Computed values

| compound | symmetry | case | functional | remark | result | experiment |
|---|---|---|---|---|---|---|
| tetragonal MoCrNi2 | No. 123 | - | LAK | doubtful | density of states within about 0.2 eV of the Fermi level 0.996 states/eV per atom; mean Fermi velocity 3.068 10⁵ m/s | - |
| rhombohedral TiOF | No. 166 | (0001) biaxial strain, ε∥ = +1%, ε⊥ = 0 | GGA-PBEsol | - | calculated band gap 0.00 eV | - |
| Al6PAs5 | Pm | - | PET-OMat-S (machine-learned potential) | - | lowest optical phonon at the zone centre (negative if imaginary) 65.45 cm⁻¹ | - |
| CoNi3Cu2Sn6 | P-3m1 | - | GGA-PBEsol | - | density of states within about 0.4 eV of the Fermi level 0.515 states/eV per atom | - |
| tetragonal GeF4 | No. 139 | - | PBE+D3(BJ) | - | density 3.721 g/cm³; mean distance to the nearest neighbour 1.795 Å; lattice constant a 3.834 Å; mean distance from the Ge site to its 6 nearest neighbours 1.849 Å | GeF4 (I-43m): density = 3.148 g/cm³ (solid) |
| hexagonal HfO2 | No. 180 | - | GGA-PBE | - | calculated band gap 4.63 eV | HfO2 (phase not stated): band gap = 6.0 eV (gate oxide) |
| rock-salt AlAs | Fm-3m | - | GGA-PBE | - | volume 18.7 Å³/atom | AlAs (F-43m): volume = 22.67 Å³/atom (diffraction) |
| orthorhombic RuIr2 | No. 38 | - | GGA-PBE | - | density of states within about 0.2 eV of the Fermi level 0.993 states/eV per atom | - |
| orthorhombic SnSi2Ge3 | No. 44 | ε_[001] = +0.5%, uniaxial | r2SCAN meta-GGA | - | volume 23.5 Å³/atom | - |
| trigonal TiTaNbN3 | No. 156 | - | GGA-PBEsol | - | formation energy -1.44 eV/atom | - |
| Zn3SSe2 | I-4m2 | -3% uniaxial strain along [001], other dimensions held | GGA-PBEsol | - | energy relative to the unstrained cell 6.217 meV/atom; uniaxial stress, positive in tension -2.936 GPa | - |
| rhombohedral Sc5Al3N8 | No. 166 | ε_[1-100] = -3%, uniaxial | r2SCAN meta-GGA | - | mean transverse strain 0.680 % | - |
| trigonal GaAl2N2As | No. 156 | - | revPBE | doubtful: it includes the strain energy of another functional's geometry | formation energy -0.35 eV/atom | - |
| monoclinic ZrSiO4 | No. 3 | - | GGA-PBE | - | calculated smallest direct gap 4.774 eV | - |
| monoclinic Nb3W4 | No. 8 | shear strain of +1.5% between the [010] and [001] directions | optB88-vdW | doubtful: the differences between the cells may be largely numerical noise or rounding | density of states within about 0.2 eV of the Fermi level 0.528 states/eV per atom | - |
| NaCl-type BaSe | - | - | GGA-PBE | - | Poisson's ratio (Hill average) 0.249; longitudinal speed of sound in a polycrystal 3.656 km/s; transverse speed of sound in a polycrystal 2.112 km/s; elastic Debye temperature 208.9 K | - |
| cubic BaSrPb6 | No. 225 | - | PET-MAD-S 1.6 (machine-learned potential) | - | volume 32.8 Å³/atom | - |
| cinnabar-type HgSe | - | - | GGA-PBE | - | calculated band gap 0.64 eV | HgSe (F-43m): band gap = 0.0 eV (zero-gap material) |
| alpha-Sn | No. 227 | - | r2SCAN meta-GGA | without LO-TO splitting | highest zone-center phonon 190 cm-1 | Sn (alpha (diamond cubic), Fd-3m): highest zone-centre phonon = 196.7 cm⁻¹ (film, 300 K, Raman mapping) |
| monoclinic BaSrTi2O6 | No. 8 | (010) biaxial strain, ε∥ = +1.6%, ε⊥ = 0 | GGA-PBEsol | - | mean distance to the nearest neighbour 2.045 Å; shortest distance from Ba to its first shell of neighbours 2.788 Å; longest distance from Ba to its first shell of neighbours 2.963 Å | - |
| tetragonal Pb2ZrTiO6 | No. 123 | - | r2SCAN+rVV10 | doubtful | electron effective mass 0.81 m_e | - |
| VSe2 | - | sheet | GGA-PBEsol | - | electron affinity 5.47 eV | - |
| monoclinic Ge2STe | No. 6 | +1.6% equibiaxial strain in (100) | GGA-PBE | - | lattice constant a 4.338 Å; lattice constant b 4.068 Å; lattice constant c 6.116 Å; density 4.722 g/cm³; mean distance to the nearest neighbour 2.562 Å; shortest distance from Te to its first shell of neighbours 2.849 Å | - |
| rhombohedral AgNiAsCl | No. 160 | - | GGA-PBEsol | - | formation energy -0.15 eV/atom | - |